DFT results

HfO₈TiV₂ (#35) was studied in r2SCAN meta-GGA, where its magnetic moment equals 0.17 μB/atom.

CoNb (#221) (+1% uniaxial strain along [111], other dimensions held) was studied in DFT (PBEsol), where its magnetic moment equals 0.00 μB/atom.

S₄SnV (#65) (at 3 GPa) was studied in DFT (PBE), where its magnetic moment equals 0.18 μB/atom.

SrLu2MnF10 (I4/mmm) was studied in r2SCAN meta-GGA, where its magnetic moment equals 0.36 μB/atom.

Within DFT (PBE), NbMo3O8 (C222) is found to have a magnetic moment of 0.53 μB/atom.

BaFe₂HfO₆ (#146) (+2% biaxial strain in the (10-10) plane, other dimensions held) was studied in DFT (PBE), where its magnetic moment equals 0.00 μB/atom.

Within DFT (PBEsol), ZnMn2Se4 (Fd-3m) (-0.5% biaxial strain in the (001) plane) is found to have a magnetic moment of 1.05 μB/atom.

Within r2SCAN meta-GGA, FeCo2Ga (Cmmm) is found to have a magnetic moment of 1.32 μB/atom. Experiment gives FeCo2Ga (Fm-3m) a saturation moment per atom of 1.29 μB (at 4.2 or 5 K).

A sheet of Br₆Cu₂Re was studied in DFT (PBE), where its magnetic moment equals 0.33 μB/atom.

Al₄CoNi₂Ru (#166) (+1.6% biaxial strain in the (0001) plane, other dimensions held) was studied in DFT-LDA, where its magnetic moment equals 0.00 μB/atom.

ilmenite-type MnNiO3 (R-3) was studied in DFT (PBEsol), where its magnetic moment equals 0.20 μB/atom. Experiment gives it a saturation moment per atom of 0.152 μB (0 K).

CrI₃ (#148) was studied in r²SCAN+rVV10, where its magnetic moment equals 0.75 μB/atom. As measured, CrI3 (R-3) has a saturation moment per atom of 0.775 μB (BiI3 type).

Al₈Ba₅Fe (#12) was studied in DFT (PBE), where its magnetic moment equals 0.00 μB/atom.

Fe₂MnNi₉ (#123) (+1.5% biaxial strain in the (001) plane) was studied in RPBE, where its magnetic moment equals 1.23 μB/atom.

Within r²SCANh, CrSiTe₃ (#148) is found to have a magnetic moment of 0.60 μB/atom. In experiments on CrSiTe3 (R-3), the saturation moment per atom is 0.572 μB (single crystal, 2 K, SQUID magnetometry).

CrCuS₂ (#166) (-3% uniaxial strain along [0001]) was studied in DFT (PBE), where its magnetic moment equals 0.00 μB/atom.

Within DFT (PBEsol), Fe2PtNi2 (Cm) (-1.5% biaxial strain in the (001) plane) is found to have a magnetic moment of 1.37 μB/atom.

Cl₂CuFV (#12) (at 4.5 GPa) was studied in BLYP, where its magnetic moment equals 0.00 μB/atom.

Within DFT (PBEsol), MnNiTe₄Zn₂ (#25) (+1% biaxial strain in the (001) plane) (remark: doubtful: the k-mesh, or the interpolation on it, may be too coarse) is found to have a magnetic moment of 0.41 μB/atom.

Within SCAN, PbVO3 (P4mm) (spins alternating (001) planes) is found to have a magnetic moment of 0.00 μB/atom.

CuF₁₂NiRh₂ (#2) was studied in AM05, where its magnetic moment equals 0.31 μB/atom.

Within DFT-LDA, GdBi (Fm-3m) (-1.6% biaxial strain in the (111) plane) is found to have a magnetic moment of 3.52 μB/atom.

PdPtNi2 (P4mm) was studied in vdW-DF, where its magnetic moment equals 0.45 μB/atom.

B₂FeNi (#38) (+2.4% uniaxial strain along [010]) was studied in DFT (PBE), where its magnetic moment equals 0.29 μB/atom.